## Si (space group C2/m)
PET-OMAD-S (machine-learned potential) results
volume per atom: 20.8 Å3/atom
measured: Si (Fd-3m): volume = 20.02 Å³/atom (diffraction)

## copper(II) phosphide (Cu3P2) (space group P-4m2)
r²SCAN+SOC results
volume per atom: 13.7 Å3/atom